Simulation summary

At the MACE-MPA-0 (machine-learned potential) level, In₂PdLa₃Mg₃ (P6̄2m, No. 189) shows a formation energy from the elements of -0.51 eV per atom. According to r²SCAN+SOC, AgTi₂ (I4/mmm, No. 139) (remark: doubtful: it includes the strain energy of another functional's geometry) has a formation energy from the elements of -0.06 eV per atom. In experiments on it, the formation enthalpy is -6.901 kJ/mol (powder, direct synthesis calorimetry).